Simulation summary

As measured, MnFeGaO4 (spinel, Fd-3m) has a saturation moment per atom of 0.119 μB (quenched). Within r²SCAN, MnFeGaO4 (Imma) is found to have a maximum magnetic moment on an individual atom of 3.87 μB, a Js of 0.00 T and an E(lowest non-FM order) − E(FM) of -203 meV per magnetic atom.
AgSi23O48 (P1) was studied in r²SCAN (remark: the magnetic order is undecided), where its maximum magnetic moment on an individual atom equals 0.77 μB, its Js equals 0.02 T and its E(lowest non-FM order) − E(FM) equals 0.0 meV per magnetic atom.
MnFeGa (#194) was studied in r²SCAN, where its maximum magnetic moment on an individual atom equals 3.50 μB, its Js equals 1.75 T, its magnitude of the spin polarization at the Fermi level equals 70 % and its E(lowest non-FM order) − E(FM) equals 29 meV per magnetic atom.
Mn2FeAl (#44) was studied in r²SCAN, where its maximum magnetic moment on an individual atom equals 3.22 μB, its Js equals 0.00 T, its magnitude of the spin polarization at the Fermi level equals 0.00 % and its E(lowest non-FM order) − E(FM) equals -63 meV per magnetic atom.
Within HSE, spinel MnRh2O4 is found to have a maximum magnetic moment on an individual atom of 4.07 μB, a Js of 0.00 T and an E(lowest non-FM order) − E(FM) of -10 meV per magnetic atom.
CrTi2O6 (#12) was studied in r2SCAN+U (remark: the magnetic order is undecided), where its maximum magnetic moment on an individual atom equals 1.74 μB, its Js equals 0.24 T and its E(lowest non-FM order) − E(FM) equals 0.0 meV per magnetic atom.
Within r2SCAN+U, Sr12Co6Si11O39(CO3) (P1) is found to have a maximum magnetic moment on an individual atom of 2.51 μB, a Js of 0.00 T and an E(lowest non-FM order) − E(FM) of -3 meV per magnetic atom.
When FeRh (Pm-3m) is measured, the ordered moment is 3 μB (CsCl structure, for Fe, neutron scattering) and the saturation moment per atom is 1.85 μB (CsCl-type, polycrystal, 52.0 at.% Rh; high-temperature ferromagnetic phase, extrapolated to 0 K, magnetization). Within r²SCAN, B2 FeRh is found to have a maximum magnetic moment on an individual atom of 3.43 μB, a Js of 1.92 T, a magnitude of the spin polarization at the Fermi level of 82 % and an E(lowest non-FM order) − E(FM) of 56 meV per magnetic atom.
Within r²SCAN, Mn4Fe2Ga3 (I4/mmm) is found to have a maximum magnetic moment on an individual atom of 3.66 μB, a Js of 0.00 T, a magnitude of the spin polarization at the Fermi level of 0.00 % and an E(lowest non-FM order) − E(FM) of -77 meV per magnetic atom.
Within r²SCAN, TiAu3 (Pmmn) is found to have a maximum magnetic moment on an individual atom of 0.56 μB, a Js of 0.00 T, a magnitude of the spin polarization at the Fermi level of 0.00 % and an E(lowest non-FM order) − E(FM) of -24 meV per magnetic atom.
Ti4Cu2O (#227) was studied in r²SCAN (remark: the magnetic order is undecided), where its maximum magnetic moment on an individual atom equals 0.38 μB, its Js equals 0.28 T, its magnitude of the spin polarization at the Fermi level equals 23 % and its E(lowest non-FM order) − E(FM) equals 4 meV per magnetic atom.
Mg3CrV16O36 (#1) was studied in r2SCAN+U (remark: the magnetic order is undecided), where its maximum magnetic moment on an individual atom equals 3.01 μB, its Js equals 0.00 T and its E(lowest non-FM order) − E(FM) equals 0.0 meV per magnetic atom.